Calculated properties

DFT (r2SCAN) predicts that YNi2Ge2As (I4/mmm) (no spin) has a formation energy from the elements of -0.7 eV atom⁻¹.
DFT (r2SCAN) gives Pa3BiN (Pm-3m) a bulk modulus of 133 GPa.
DFT-PBE predicts that LiSrAs (P6<sub>3</sub>/mmc) has a formation energy from the elements of -1.0 eV atom⁻¹.
r²SCAN+rVV10 gives Cr<sub>2</sub>CH<sub>2</sub> (P-3m1) a calculated bandgap energy of 0.0 eV.
r²SCAN+rVV10 gives K<sub>2</sub>Ba<sub>2</sub>V<sub>3</sub>F<sub>12</sub> (P3) a formation energy from the elements of -3.4 eV atom⁻¹.
r²SCAN+rVV10 predicts that Rb<sub>2</sub>Se<sub>3</sub> (Cmc2<sub>1</sub>) has an atomic volume of 33 Å³ per atom. In the lab, it shows a volume of 34.02 Å³/atom (diffraction).
DFT (r2SCAN) predicts that Mg<sub>3</sub>Be<sub>2</sub>Zr<sub>2</sub>N<sub>6</sub> (R-3m) has an atomic volume of 10 Å³ per atom.
r²SCAN+rVV10 predicts that Ba4Fe2Te5I4 (I4/m) has a maximum on-site magnetic moment of 3.15 μB, a net magnetization of 0.00 T and an energy of the lowest non-ferromagnetic order relative to the ferromagnetic state of -293 meV per magnetic atom.